tetragonal In4 Mn4 Nb3 Ta5 (space group I4mm) by r²SCAN → average volume per atom 17.0 Å^3/atom
Cs2ZrCl6 (space group Fm-3m) by r²SCAN → average volume per atom 32.0 Å^3/atom; vs expt.: volume = 31.50 Å³/atom (diffraction)
monoclinic Sb2 Sn1 Te4 (space group C2/m) by rev-vdW-DF2 → average volume per atom 32.7 Å^3/atom; vs expt.: Sb2 Sn1 Te4 (R-3m): volume = 31.94 Å³/atom (diffraction)
ZrSe5 (space group Cmcm) by vdW-DF3-opt1 → average volume per atom 25.8 Å^3/atom
orthorhombic As1 In2 P1 (space group Pmc2<sub>1</sub>) by GGA-PBEsol → average volume per atom 26.8 Å^3/atom
Ba2In (space group Pnma) by GGA-PBEsol → average volume per atom 41.3 Å^3/atom
matlockite-type BaFCl (space group P4/nmm) by GGA-PBEsol → average volume per atom 22.8 Å^3/atom; vs expt.: volume = 23.56 Å³/atom (diffraction)
tetragonal Mo1 W5 (space group P4/mmm) by r²SCAN → average volume per atom 15.9 Å^3/atom